Computed values

[r²SCAN+rVV10] cristobalite-like boron orthophosphate (remark: without LO-TO splitting): highest phonon wavenumber at q = 0 (without LO–TO splitting) = 1121 cm^-1
[r²SCAN+rVV10] Tl2CdSnS4 (I-42m) (remark: without LO-TO splitting): highest phonon wavenumber at q = 0 (without LO–TO splitting) = 352 cm^-1
[HSEsol] orthorhombic AgRb₂S₄Ta (Fddd) (remark: without LO-TO splitting): highest phonon wavenumber at q = 0 (without LO–TO splitting) = 441 cm^-1
[r²SCAN+U] rhombohedral Al₃O₆V (R3) (remark: without LO-TO splitting): highest phonon wavenumber at q = 0 (without LO–TO splitting) = 740 cm^-1
[r²SCAN+rVV10] tetragonal copper aluminum telluride (I4̄2d) (remark: without LO-TO splitting): highest phonon wavenumber at q = 0 (without LO–TO splitting) = 324 cm^-1
[r²SCAN+U] Na6Ni3MnSb2O12 (P2) (remark: without LO-TO splitting): highest phonon wavenumber at q = 0 (without LO–TO splitting) = 623 cm^-1
[hybrid DFT (HSE06)] rhombohedral B₂CaO₆Sn (R3̄) (remark: without LO-TO splitting): highest phonon wavenumber at q = 0 (without LO–TO splitting) = 1261 cm^-1
[r²SCANh] orthorhombic AlGa₂N₃ (Imm2) (remark: without LO-TO splitting): highest phonon wavenumber at q = 0 (without LO–TO splitting) = 723 cm^-1
[r²SCAN+rVV10] chalcopyrite lithium indium ditelluride (remark: without LO-TO splitting): highest phonon wavenumber at q = 0 (without LO–TO splitting) = 331 cm^-1
[r²SCAN+rVV10] monoclinic KS₂Sb (P2₁/c) (remark: without LO-TO splitting): highest phonon wavenumber at q = 0 (without LO–TO splitting) = 353 cm^-1
[PBE0] hexagonal BaCa₂O₁₂Y₆ (P6̄) (remark: without LO-TO splitting): highest phonon wavenumber at q = 0 (without LO–TO splitting) = 625 cm^-1
[r²SCANh] Ag2HgSiSeS3 (Cm) (remark: without LO-TO splitting): highest phonon wavenumber at q = 0 (without LO–TO splitting) = 510 cm^-1
[DFT (r2SCAN)] triclinic Ba₂Nb₂O₇ (P1̄) (remark: without LO-TO splitting): highest phonon wavenumber at q = 0 (without LO–TO splitting) = 871 cm^-1
[r²SCAN+U] Ca4FeAl5Si6O24(OH)2 (Pm) (remark: without LO-TO splitting): highest phonon wavenumber at q = 0 (without LO–TO splitting) = 3511 cm^-1
[DFT (r2SCAN)] jadeite (AlNaO₆Si₂) (remark: without LO-TO splitting): highest phonon wavenumber at q = 0 (without LO–TO splitting) = 1085 cm^-1
[r²SCAN+U] Mg3FeGe2O8 (Pmc21) (remark: without LO-TO splitting): highest phonon wavenumber at q = 0 (without LO–TO splitting) = 800 cm^-1
[r²SCAN+U] Co-åkermanite (Ca₂CoO₇Si₂) (remark: without LO-TO splitting): highest phonon wavenumber at q = 0 (without LO–TO splitting) = 1028 cm^-1
[DFT (r2SCAN)] rhombohedral Ba₃NiO₄ (R3c) (remark: without LO-TO splitting): highest phonon wavenumber at q = 0 (without LO–TO splitting) = 588 cm^-1
[hybrid DFT (HSE06)] monoclinic Bi₂O₁₁Te₄ (P2₁/c) (remark: without LO-TO splitting): highest phonon wavenumber at q = 0 (without LO–TO splitting) = 800 cm^-1
[DFT (r2SCAN)] orthorhombic AlGd₃S₆ (Cmc2₁) (remark: without LO-TO splitting): highest phonon wavenumber at q = 0 (without LO–TO splitting) = 459 cm^-1
[r²SCAN0] FeSi-type RuSi (P213) (remark: without LO-TO splitting): highest phonon wavenumber at q = 0 (without LO–TO splitting) = 467 cm^-1
[hybrid DFT (HSE06)] trigonal As₃O₈Tl (P3̄) (remark: without LO-TO splitting): highest phonon wavenumber at q = 0 (without LO–TO splitting) = 983 cm^-1
[DFT (r2SCAN)] orthorhombic N₃NaSi₂ (Cmc2₁) (remark: without LO-TO splitting): highest phonon wavenumber at q = 0 (without LO–TO splitting) = 1120 cm^-1
[r²SCANh] ZrSiO4 (I41/amd) (remark: without LO-TO splitting): highest phonon wavenumber at q = 0 (without LO–TO splitting) = 1024 cm^-1 [experimental value: highest zone-centre phonon = 1008 cm⁻¹ (zircon, tetragonal, Raman spectroscopy)]
[r²SCANh] orthorhombic ErNaO₆Ti₂ (Pmn2₁) (remark: without LO-TO splitting): highest phonon wavenumber at q = 0 (without LO–TO splitting) = 823 cm^-1
[r²SCANh] stannite-type CZSiS (remark: without LO-TO splitting): highest phonon wavenumber at q = 0 (without LO–TO splitting) = 514 cm^-1
[r²SCAN0] rhombohedral LaAlO3 (R-3c) (remark: without LO-TO splitting): highest phonon wavenumber at q = 0 (without LO–TO splitting) = 795 cm^-1
[hybrid DFT (HSE06)] Na2Ca3I8 (C2/m) (remark: without LO-TO splitting): highest phonon wavenumber at q = 0 (without LO–TO splitting) = 203 cm^-1
[hybrid DFT (HSE06)] orthorhombic Al₂O₅Sr₂ (Pbca) (remark: without LO-TO splitting): highest phonon wavenumber at q = 0 (without LO–TO splitting) = 858 cm^-1
[r²SCANh] Na3AgSn2O6 (C2/m) (remark: without LO-TO splitting): highest phonon wavenumber at q = 0 (without LO–TO splitting) = 571 cm^-1
[DFT (r2SCAN)] trigonal barium zinc oxide (P3₁21) (remark: without LO-TO splitting): highest phonon wavenumber at q = 0 (without LO–TO splitting) = 624 cm^-1
[hybrid DFT (HSE06)] Y2MoO6 (C2/c) (remark: without LO-TO splitting): highest phonon wavenumber at q = 0 (without LO–TO splitting) = 902 cm^-1